DFT results

When CsH2PO4 (space group P21) is calculated with GGA-PBEsol, the average volume per atom is 14.4 Å3/atom. Experiment gives it a volume of 14.64 Å³/atom (diffraction).
We ran GGA-PBE on CrNi4Tl (space group P3m1) and found that its formation enthalpy is 0.20 eV/atom.
When VPtNi (space group Imm2) (-2% strain applied along the [100] axis) is calculated with GGA-PBEsol, the average DOS within approximately ±0.2 eV of the Fermi level is 0.741 states/eV per atom, the average band velocity magnitude at EF is 3.931 10⁵ m/s, the strain energy Es is 5.533 meV per atom and the applied uniaxial stress (σ > 0 for tension) is -7.542 GPa.
When Pb4CCl4 (space group I4/mmm) (on the lattice of Cd4CCl4) is calculated with r²SCAN (remark: doubtful), the average DOS within approximately ±0.2 eV of the Fermi level is 0.260 states/eV per atom.
We ran HSE06@PBE on YLuSi2O7 (space group C2) (+2.25% uniaxial strain along [010]) and found that its computed VBM–CBM gap is 6.68 eV.
When B4PN3 (space group P-43m) is calculated with AM05, the formation enthalpy is -0.77 eV/atom.
We ran AM05 on AgAu (space group R-3m) and found that its average volume per atom is 16.8 Å3/atom.
We ran GGA-PBEsol on Mg5ZnO6 (space group P4/mmm) and found that its formation enthalpy is -2.59 eV/atom.
We ran LAK on Hf2TiN3 (space group P-3m1) and found that its average DOS within approximately ±0.4 eV of the Fermi level is 0.331 states/eV per atom.
We ran GGA-PBE on Al2B2N3P (space group Pmm2) and found that its average DOS within approximately ±0.2 eV of the Fermi level is 0.171 states/eV per atom.
When V6Ni7Ga16 (space group Fm-3m) is calculated with GGA-PBE, the average volume per atom is 14.2 Å3/atom.
When Pb3CdSeTe3 (space group Pmmm) (-1.2% strain applied along the [010] axis) is calculated with GFN1-xTB (tight binding), the lowest q = 0 optical phonon frequency ν_opt (minus sign if imaginary) is -44.49 1/cm.
We ran r2SCAN0 on ordered Sc0.5In0.5N (space group P4/mmm) (-0.5% strain applied along the [110] axis) and found that its computed VBM–CBM gap is 2.61 eV.
We ran GGA-PBE on cubic Ba2BiTaO6 (space group Fm-3m) (+1% strain applied along the [001] axis) and found that its strain energy Es is 0.962 meV per atom and its applied uniaxial stress (σ > 0 for tension) is 2.100 GPa.
We ran GGA-PBEsol on Mg2ZnO3 (space group P-3m1) and found that its lowest q = 0 optical phonon frequency ν_opt (minus sign if imaginary) is 142.7 1/cm, its average electronic part of the relative permittivity is 3.719, its long-wavelength index of refraction (isotropic average) is 1.928 and its refractive index difference ne − no is -0.021.
When HfSiC2 (space group R3m) is calculated with PET-OMAD-S+D3(BJ) (machine-learned potential), the average volume per atom is 12.8 Å3/atom.
We ran GGA-PBEsol on HfTaMoC3 (space group P-3m1) (P-3m1 configuration, 0% heteroatomic pairs) and found that its average volume per atom is 11.1 Å3/atom.
We ran GGA-PBEsol on GeSi3O8 (space group Cmmm) (+0.5% biaxial strain in the (001) plane) and found that its low-frequency dielectric constant is 11.9.
When TaSiC2 (space group P3m1) (+3% biaxial strain in the (0001) plane) is calculated with r²SCAN, the average DOS within approximately ±0.4 eV of the Fermi level is 0.253 states/eV per atom.
When ordered Al0.75Ga0.25As (space group P-43m) (ε_biax = +1.5% in the (111) plane) is calculated with GGA-PBEsol (remark: doubtful: it includes the strain energy of another functional's geometry), the strain energy Es is 8.886 meV per atom.
When SnHfO2S (space group P4/mmm) is calculated with SevenNet-0 (machine-learned potential), the Hill-averaged shear modulus GH is 58.55 GPa, the aggregate Young's modulus Y (VRH) is 152.6 GPa, the single-crystal elastic constant C11 is 327.4 GPa, the single-crystal elastic constant C12 is 107.1 GPa, the single-crystal elastic constant C13 is 41.48 GPa and the single-crystal elastic constant C33 is 190.9 GPa.
We ran optB88-vdW on VWC2 (space group Pmm2) (-4.5% biaxial strain in the (001) plane) and found that its average volume per atom is 9.4 Å3/atom.
When GeZrSi2O8 (space group Amm2) (pressurized to 1.5 GPa) is calculated with GGA-PBEsol, the average volume per atom is 9.8 Å3/atom.
We ran PBE+D3(BJ) on CuInCl4 (space group P2/m) (remark: doubtful) and found that its directionally averaged hole effective mass (harmonic mean) is 4.107 mₑ.